[PET-MAD-S 1.6 (machine-learned potential)] C1 N1 Nb1 Zr1 (space group P3m1): E_form = -1.2 eV/atom
[DFT (PBEsol)] MgZn2O3 (magnesium zinc oxide) (space group I-4m2): E_form = -1.9 eV/atom
[DFT-LDA] magnesium germanium nitride (space group I-42d): computed min. direct gap = 2.826 eV; vs experimental value: MgGeN2 (Pna21): band gap 4.28 eV (film, optical transmittance)
[EAM (force field)] body-centered cubic niobium metal, pressurized to 2 GPa: cell volume per atom = 18 Å^3/atom; vs experimental value: Nb (Im-3m) at ambient pressure: volume 18.56 Å³/atom (diffraction)